First-principles data

Na2VNO6 (R32) by PET-OMat-S+D3(BJ) (machine-learned potential) -> volume 13.8 Å³/atom
TiWCN (P3m1, #156) by rSCAN -> density of states within about 0.2 eV of the Fermi level 0.138 states/eV per atom, spin polarisation near the Fermi level -28.23 %, largest spin moment on one atom 0.560 μB
LaRh3B2 (P6/mmm, #191) by r2SCAN -> volume 13.7 Å³/atom; vs expt.: volume 13.63 Å³/atom (diffraction)
BiIn3O6 (R3, #146) by PBEsol -> lattice constant a 5.644 Å, lattice constant c 14.70 Å, density 7.976 g/cm³, mean distance to the nearest neighbour 2.157 Å, shortest distance from In to its first shell of neighbours 2.119 Å, longest distance from In to its first shell of neighbours 2.263 Å